Tl2CdBr8 (C2/m); HSE06; calculated minimum vertical gap between the valence and conduction bands: 2.09 eV; calculated fundamental gap including spin–orbit effects: 1.97 eV
LiTl3O2 (C2/m); HSE06; calculated minimum vertical gap between the valence and conduction bands: 1.52 eV
Sr2PtTe (Fm-3m); HSE06; calculated minimum vertical gap between the valence and conduction bands: 1.30 eV; calculated fundamental gap including spin–orbit effects: 1.11 eV
BiAuMo2O8 (C2/m); HSE06; calculated minimum vertical gap between the valence and conduction bands: 2.93 eV
ZnMnSi2O6 (P2_1/c); r²SCANh; calculated minimum vertical gap between the valence and conduction bands: 3.96 eV; ρ: 4.15 g cm⁻³; E_hull (compound itself excluded from the hull): 20 meV/atom
rock-salt PbTe (Fm-3m); HSE06; calculated minimum vertical gap between the valence and conduction bands: 1.20 eV; calculated fundamental gap including spin–orbit effects: 0.25 eV; vs measured: smallest direct gap = 0.32 eV (rocksalt, 300 K, direct), band gap = 0.31 eV (rock salt, 300 K)
Sr3Sn2Se7 (P21/c); HSE06; calculated minimum vertical gap between the valence and conduction bands: 2.39 eV; calculated fundamental gap including spin–orbit effects: 2.25 eV
SrGaAlTe4 (P4/nbm); HSE06; calculated minimum vertical gap between the valence and conduction bands: 1.56 eV; calculated fundamental gap including spin–orbit effects: 1.33 eV
CsAg3Se2 (C2/m); HSE06; calculated minimum vertical gap between the valence and conduction bands: 0.98 eV
MgZn4Te5 (I-4m2); HSE06; calculated minimum vertical gap between the valence and conduction bands: 2.41 eV; calculated fundamental gap including spin–orbit effects: 2.11 eV
anatase TiO2 (I41/amd); r²SCANh; calculated minimum vertical gap between the valence and conduction bands: 3.74 eV; ρ: 3.91 g cm⁻³; E_hull (compound itself excluded from the hull): -156 meV/atom; vs measured: smallest direct gap = 3.5 eV (anatase), density = 3830 kg/m³ (anatase)
PdSe2O5 (C2/c); r²SCAN+rVV10; calculated minimum vertical gap between the valence and conduction bands: 1.24 eV; calculated fundamental gap including spin–orbit effects: 1.22 eV
ordered Mg0.4Zn0.6Se0.2S0.8 (I-4m2); HSE06; calculated minimum vertical gap between the valence and conduction bands: 3.30 eV; calculated fundamental gap including spin–orbit effects: 3.21 eV
AgZn3InS5 (P1); HSE06; calculated minimum vertical gap between the valence and conduction bands: 2.41 eV
ordered Sn0.25Ge0.25Si0.5 (I-42d); HSE06; calculated minimum vertical gap between the valence and conduction bands: 1.21 eV; calculated fundamental gap including spin–orbit effects: 0.97 eV
SnB4O7 (Pmn21); PBEsol; calculated minimum vertical gap between the valence and conduction bands: 4.14 eV
Li2TeCl6 (P-31m); HSE06; calculated minimum vertical gap between the valence and conduction bands: 3.42 eV
Lu2WO6 (P2/c); HSE06; calculated minimum vertical gap between the valence and conduction bands: 4.76 eV; calculated fundamental gap including spin–orbit effects: 4.67 eV
GeSb12O20 (I23); HSE06; calculated minimum vertical gap between the valence and conduction bands: 3.76 eV
Mg4VO5 (I4/m); HSE06; calculated minimum vertical gap between the valence and conduction bands: 3.30 eV
PbSn(BO3)2 (R-3); HSE06; calculated minimum vertical gap between the valence and conduction bands: 5.52 eV
Ta3O6N (Cm); HSE06; calculated minimum vertical gap between the valence and conduction bands: 3.31 eV
CdAl4As4Se (R3m); HSE06; calculated minimum vertical gap between the valence and conduction bands: 2.37 eV; calculated fundamental gap including spin–orbit effects: 2.13 eV
calcium magnesium orthosilicate olivine; HSE06; calculated minimum vertical gap between the valence and conduction bands: 6.53 eV
Al2GeS (I-42d); HSE06; calculated minimum vertical gap between the valence and conduction bands: 2.13 eV
LaAl3O6 (C2/c); HSE06; calculated minimum vertical gap between the valence and conduction bands: 5.79 eV; calculated fundamental gap including spin–orbit effects: 5.74 eV; ρ: 4.01 g cm⁻³; E_hull (compound itself excluded from the hull): 83 meV/atom
BaNd2ZnO5 (I4/mcm); HSE06 (remark: 4f levels left out); calculated minimum vertical gap between the valence and conduction bands: 4.72 eV; calculated fundamental gap including spin–orbit effects: 4.46 eV
La3AlO6 (Cmc21); HSE06; calculated minimum vertical gap between the valence and conduction bands: 5.89 eV; ρ: 5.79 g cm⁻³; E_hull (compound itself excluded from the hull): 20 meV/atom
CdGa4As4S (R3m); HSE06; calculated minimum vertical gap between the valence and conduction bands: 1.23 eV; calculated fundamental gap including spin–orbit effects: 1.12 eV
ZnSnSbAs (Cc); HSE06; calculated minimum vertical gap between the valence and conduction bands: 0.52 eV
ErMn2O5 (Pbam); HSE06 (remark: 4f levels left out); calculated minimum vertical gap between the valence and conduction bands: 3.20 eV
Sr2CaWO6 (P2_1/c); HSE06; calculated minimum vertical gap between the valence and conduction bands: 4.75 eV; ρ: 5.94 g cm⁻³; E_hull (compound itself excluded from the hull): -36 meV/atom; vs measured: band gap = 3.51 eV (double perovskite, powder, optical gap quoted from earlier work)